Computed values

Compound & Symmetry & Theory & Isotropic shear modulus [GPa] & Polycrystalline elastic modulus E [GPa] & Isotropic Poisson ratio ν & C$_{11}$ [GPa] & C$_{12}$ [GPa] & C$_{13}$ [GPa] & measured \\
\hline
magnesite (MgCO3) & R-3c & BLYP & 60.1 & 150 & 0.248 & 228 & 67.9 & 48.1 & shear modulus 68 GPa (Voigt-Reuss-Hill average of ultrasonic constants), Young's modulus 169.7 GPa (magnesite), Poisson's ratio 0.251 (calcite type, 298 K, Hill average of single-crystal stiffnesses, ultrasonic pulse), C11 259 GPa (ultrasonic), C12 76 GPa (Brillouin scattering), C13 58.8 GPa (magnesite, 298 K) \\
L12 AlZr$_{3}$ & - & PBE+D3 & 60.4 & 152 & 0.262 & 158 & 81.1 & 81.1 & Young's modulus 135 GPa (L1_2) \\
rocksalt KBr & - & vdW-DF3-opt2 & 8.99 & 22.9 & 0.275 & 43.2 & 3.8 & 3.8 & shear modulus 7.9 GPa, Young's modulus 26.9 GPa (cubic, single crystal), Poisson's ratio 0.3 (rocksalt), C11 34.6 GPa (adiabatic), C12 5.8 GPa (adiabatic) \\
HoVO4 & I41/amd & DFT (PBE) & 50.9 & 135 & 0.328 & 235 & 46.4 & 84.1 & C11 246.4 GPa \\